DFT results

r2SCAN+SOC run on Mo2C (Pnnm), (010) surface, 10.4 Å film finished: mean density of states in a window of roughly ±0.2 eV centred on EF = 0.612 states/eV per atom
HSE run on vanadium aluminum carbide V2AlC (No. 160), (11-20) surface plane, d_slab = 4.3 Å finished: calculated VBM–CBM gap = 0.0 eV [lab value: bulk V2AlC (MAX phase): band gap 0 eV (metallic, no gap)]
MS-PBEl run on zirconium nickel silicide ZrNi2Si2 (No. 139) finished: mean density of states in a window of roughly ±0.4 eV centred on EF = 0.589 states/eV per atom
r²SCAN run on titanium gold carbide Ti3AuC (No. 63), substitutional N on the C site, 1 of 6 replaced finished: substitution energy = -2.0 eV
HISS run on intermetallic MgNi4Ga3 (No. 166) finished: calculated VBM–CBM gap = 0.0 eV
DFT-LDA run on intermetallic PdNi3 (No. 12), (010) surface plane, d_slab = 3.9 Å finished: mean density of states in a window of roughly ±0.2 eV centred on EF = 1.976 states/eV per atom, spin polarization near EF = -81.30 %, largest on-site spin moment = 0.867 μB
PET-MAD-S 1.6+D3(BJ) (machine-learned potential) run on Ga2AlIn2Sc2N7 (No. 8) (remark: doubtful: the cell and its end members may not have kept one structure) finished: Sc2In2Ga3N7–Sc2In2Al3N7 mixing energy (Cm endmembers as reference) = 1.906 meV atom⁻¹
HSE run on HfSbTe (No. 71) finished: mean density of states in a window of roughly ±0.2 eV centred on EF = 0.121 states/eV per atom
GGA-PBEsol run on ordered PbS0.5Se0.5 (No. 31), (100) surface plane, d_slab = 4.3 Å finished: electron affinity = 3.3 eV
MACE-MPA-0 (machine-learned potential) run on NbIr3AlSi (I4/mmm) finished: E_form = -0.7 eV per atom
HSE run on ordered In0.875Ga0.125P0.125As0.875 (No. 1), neutral In vacancy (site 2 of 7), 32 atoms per supercell finished: calculated largest energy gap near the Fermi level = 0.409 eV, calculated energy separation between the highest filled and lowest empty states = 0.000 eV
GGA-PBEsol run on CaPtAuAl2 (P4/nmm), neutral Ca-on-Au antisite, 30-atom cell finished: mean density of states in a window of roughly ±0.4 eV centred on EF = 0.502 states/eV per atom
GGA-PBEsol run on Mg2SiO4 (P-3m1), Ir substituting for Mg (site 1 of 2), 1 in 12 finished: substitution energy = 8.3 eV
GGA-PBEsol run on intermetallic Ca5LaAg4Ga2 (No. 123), middle dopant pair finished: mean density of states in a window of roughly ±0.4 eV centred on EF = 0.677 states/eV per atom
B3PW91 run on lithium tantalum oxide Li3TaO4 (No. 217), substitutional Mg on the Li site, 1 of 12 replaced finished: calculated largest energy gap near the Fermi level = 4.465 eV, calculated energy separation between the highest filled and lowest empty states = 1.073 eV, M_tot per cell = 0.988 μB, largest on-site spin moment = 0.354 μB [lab value: undoped Li3TaO4 (alloy, Fm-3m): band gap 4.65 eV]
optB88-vdW run on Ir2NiGe4, (001) film, about 11 Å thick (on the ordered crystal's own axes), with Ru for the outermost Ir finished: vacuum work function = 4.7 eV
HSE run on indium gallium aluminum phosphide InGaAl4P6 (No. 156), neutral Al vacancy (site 4 of 4), 48 atoms per supercell (remark: doubtful: the moment doesn't fit the electron count, so bands are partly filled on this k-mesh) finished: calculated largest energy gap near the Fermi level = 0.890 eV, calculated energy separation between the highest filled and lowest empty states = 0.000 eV, M_tot per cell = 1.5 μB, largest on-site spin moment = 0.304 μB
r²SCAN run on palladium boride Pd7B3 (No. 186), substitutional P on the B site, 1 of 12 replaced finished: mean density of states in a window of roughly ±0.4 eV centred on EF = 0.324 states/eV per atom
BEEF-vdW run on Sn2S3 (P21/m) finished: V/N = 26 Å³/atom [lab value: Sn2S3 (Pnma): volume 23.34 Å³/atom (diffraction)]
r²SCAN run on CuInSn2 (P4/mmm), (110) surface, 6.8 Å film finished: specific surface energy = 0.2 J m⁻²
HISS run on InZr4GeN2 (No. 187) finished: calculated VBM–CBM gap = 0.0 eV
r2SCAN+SOC run on Cu4La2GeSb3 (No. 115) finished: calculated VBM–CBM gap = 0.0 eV
PBEsol+DMFT run on Ti2Ir2Co2ZnAl (P-4m2), neutral Ir-on-Ti antisite (site 2 of 2), 32-atom cell finished: maximum long-time d-shell magnetic moment in the paramagnetic phase = 0.675 μB, maximum instantaneous local moment of a d shell = 1.570 μB
GGA-PBEsol run on mercury thallium chloride HgTlCl (No. 129), (100) surface plane, d_slab = 10.9 Å finished: specific surface energy = 0.2 J m⁻²
r²SCAN run on RbClF (No. 139), (110) surface plane, d_slab = 8.4 Å finished: IP = 6.5 eV
rVV10 run on GeBiTe3 (P-31m) (remark: without LO-TO splitting) finished: ω_max(Γ) = 263 cm-1
HSE run on intermetallic La3CoAl3Sn2 (No. 189), (10-10) surface plane, d_slab = 12.8 Å (remark: doubtful: it includes the strain energy of another functional's geometry) finished: specific surface energy = 0.9 J m⁻²
DFT-LDA run on La2Sc2In2O (I4/mmm), neutral In vacancy, 35-atom cell finished: mean density of states in a window of roughly ±0.4 eV centred on EF = 0.810 states/eV per atom
GGA-PBEsol run on barium hafnium selenide BaHfSe3 (No. 63), (110) surface plane, d_slab = 10.0 Å finished: calculated VBM–CBM gap = 1.3 eV
GGA-PBEsol run on iridium aluminum boride Ir6Al2B (No. 225), (111) surface plane, d_slab = 9.1 Å finished: mean density of states in a window of roughly ±0.2 eV centred on EF = 0.899 states/eV per atom
HSE run on intermetallic Sr2Ni5PdSn (No. 8) finished: mean density of states in a window of roughly ±0.4 eV centred on EF = 0.389 states/eV per atom, Sr2Pd6Sn–Sr2Ni6Sn mixing energy (C2/m endmembers as reference) = 7.109 meV atom⁻¹
r2SCAN+D3(BJ)-ATM run on Ag3AsS4 (No. 121), (100) surface plane, d_slab = 14.1 Å finished: electron affinity = 5.0 eV